Compound & Symmetry & Case & Functional & Remark & Result & measured \\
\hline
HfVB2 (hafnium vanadium boride) & Pmn2_1 & - & PET-OMAD-S (machine-learned potential) & - & shear modulus (Hill average) 169.9 GPa; Young's modulus (Hill average) 401.8 GPa & - \\
willemite-II Si3N4 & - & +3% isotropic strain within the (111) plane & GFN1-xTB (tight binding) & - & volume 10.9 Å³ per atom & unstrained Si3N4 (P63/m): volume = 10.39 Å³/atom (150 K, diffraction) \\
VPd3 & I4/mmm & - & GGA-PBE & - & magnetic moment 0.24 μB per atom & - \\
KFeHf2O6 & Amm2 & - & r²SCAN & not the ground state & density 6.597 g/cm³; mean distance to the nearest neighbour 2.065 Å; lattice constant a 8.109 Å; lattice constant b 5.661 Å; lattice constant c 6.009 Å; mean distance from the Fe site to its first shell of neighbours 1.846 Å & - \\